First-principles data

1. titania(B): PBE volume 12.2 Å³/atom [experiment: TiO2 (P42/mnm): volume = 10.39 Å³/atom (diffraction)]
2. rhombohedral arsenic, (11-20) facet, 5.7 Å slab: PBE work function 4.73 eV [experiment: As (R-3m): work function = 3.75 eV (photoelectric)]
3. Ba3SrNb2O9 (P-3m1), W dopant on a Nb site, 1/4 substitution: HSE06 computed widest gap near the Fermi level 3.030 eV, computed gap between filled and empty levels 0.062 eV
4. Sc2GaAlN4 (P4/mmm), (110) facet, 10.8 Å slab: HSE06 computed smallest direct gap 1.532 eV